{"compound": "In4HgP4Te", "space_group": "R3m", "method": "LDA", "cell volume per atom [Å^3/atom]": 26.5}
{"compound": "Cu3CoSc4", "space_group": "P4/mmm", "system": "under biaxial strain of -1.2% in the (001) plane", "method": "MACE-MPA-0 (machine-learned potential)", "cell volume per atom [Å^3/atom]": 16.6}
{"compound": "VTi2Te4", "space_group": "P-1", "system": "under biaxial strain of +1.6% in the (001) plane", "method": "CHGNet 0.3.0 (machine-learned potential)", "cell volume per atom [Å^3/atom]": 24.5}
{"compound": "IrBaK2O5", "space_group": "Immm", "system": "under biaxial strain of +1% in the (001) plane", "method": "r²SCAN", "cell volume per atom [Å^3/atom]": 16.1}
{"compound": "Au7Pt3", "space_group": "Amm2", "method": "EAM (force field)", "cell volume per atom [Å^3/atom]": 16.4}
{"compound": "iron antimonate", "space_group": "I41md", "method": "r²SCAN", "cell volume per atom [Å^3/atom]": 10.8}
{"compound": "In3B2As2Sb3", "space_group": "Cm", "method": "r²SCAN", "cell volume per atom [Å^3/atom]": 25.1}
{"compound": "NbTaMo2As6", "space_group": "Cm", "system": "at a pressure of 3 GPa", "method": "r²SCAN", "cell volume per atom [Å^3/atom]": 18.0}
{"compound": "Co2Pt", "space_group": "P-3m1", "method": "MACE-MPA-0 (machine-learned potential)", "cell volume per atom [Å^3/atom]": 13.0}
{"compound": "ordered Hf0.25Ti0.75O2", "space_group": "P422", "method": "rVV10", "cell volume per atom [Å^3/atom]": 10.2}
{"compound": "Al4B3P3As4", "space_group": "R3m", "method": "GGA-PBEsol", "cell volume per atom [Å^3/atom]": 17.8}
{"compound": "SnCsPBr6", "space_group": "P312", "method": "PET-OMat-S (machine-learned potential)", "cell volume per atom [Å^3/atom]": 42.1}
{"compound": "Sn3In4", "space_group": "R-3m", "method": "r²SCAN", "cell volume per atom [Å^3/atom]": 28.6}
{"compound": "K2CaSe2", "space_group": "P-3m1", "system": "under biaxial strain of +0.8% in the (10-10) plane", "method": "HSE", "cell volume per atom [Å^3/atom]": 32.2}
{"compound": "PtHfSe3Te", "space_group": "Cm", "system": "at a pressure of 1.5 GPa", "method": "r²SCAN+rVV10", "cell volume per atom [Å^3/atom]": 24.2}
{"compound": "bromine", "space_group": "Cmce", "method": "PET-OMAD-S+D3(BJ) (machine-learned potential)", "cell volume per atom [Å^3/atom]": 27.6, "experiment": "volume = 32.99 Å³/atom (170 K, diffraction)"}
{"compound": "Tl2KCsSe4", "space_group": "I4", "method": "HSE", "cell volume per atom [Å^3/atom]": 32.9}
{"compound": "CsB3S5", "space_group": "P1", "system": "+3% uniaxial strain parallel to [100]", "method": "r²SCAN", "cell volume per atom [Å^3/atom]": 24.0}
{"compound": "Hg2Al3", "space_group": "P-3m1", "method": "r²SCAN+D3(BJ)+SOC", "cell volume per atom [Å^3/atom]": 20.2}
{"compound": "Mg2AgAlS4", "space_group": "Fmm2", "method": "r²SCAN", "cell volume per atom [Å^3/atom]": 21.9}
{"compound": "Cu2C3S3", "space_group": "P-1", "method": "PET-MAD-S 1.6 (machine-learned potential)", "cell volume per atom [Å^3/atom]": 14.8}
{"compound": "MnBaAs", "space_group": "P4/nmm", "system": "at a pressure of 4.5 GPa", "method": "GGA-PBEsol", "remark": "doubtful", "cell volume per atom [Å^3/atom]": 21.1}
{"compound": "MoVS2Se2", "space_group": "P-6m2", "method": "HSE06+D3(BJ)", "cell volume per atom [Å^3/atom]": 17.6}
{"compound": "Zn12Mo", "space_group": "Im-3", "method": "GGA-PBEsol", "cell volume per atom [Å^3/atom]": 14.9}
{"compound": "CdCu2SiS4", "space_group": "I-42m", "method": "r²SCAN", "cell volume per atom [Å^3/atom]": 19.1, "experiment": "CdCu2SiS4 (Pmn21): volume = 19.24 Å³/atom (diffraction)"}
{"compound": "C4H6I2N2Zn", "space_group": "Cmcm", "system": "at a pressure of 8 GPa", "method": "rVV10", "cell volume per atom [Å^3/atom]": 12.3, "experiment": "C4H6I2N2Zn (Cmcm) at ambient pressure: volume = 17.37 Å³/atom (220 K, diffraction)"}
{"compound": "Hf2PdAs4", "space_group": "P-4m2", "method": "r²SCAN", "cell volume per atom [Å^3/atom]": 18.6}
{"compound": "TaNbS2Se2", "space_group": "C2/m", "method": "rev-vdW-DF2", "cell volume per atom [Å^3/atom]": 20.5}
{"compound": "Ta2O5", "space_group": "Pmmn", "system": "+0.5% uniaxial strain along [100]", "method": "PET-OMat-S+D3(BJ) (machine-learned potential)", "cell volume per atom [Å^3/atom]": 14.0, "experiment": "unstrained Ta2O5 (Pmmm): volume = 12.73 Å³/atom (diffraction)"}
{"compound": "RuCo5MoTa", "space_group": "P4/mmm", "method": "r²SCAN+rVV10", "cell volume per atom [Å^3/atom]": 11.9}
{"compound": "InGe2", "space_group": "I4/mmm", "method": "GGA-PBEsol", "cell volume per atom [Å^3/atom]": 21.0}
{"compound": "RuHf3Ba4O12", "space_group": "P4/mmm", "method": "r²SCAN", "cell volume per atom [Å^3/atom]": 14.1}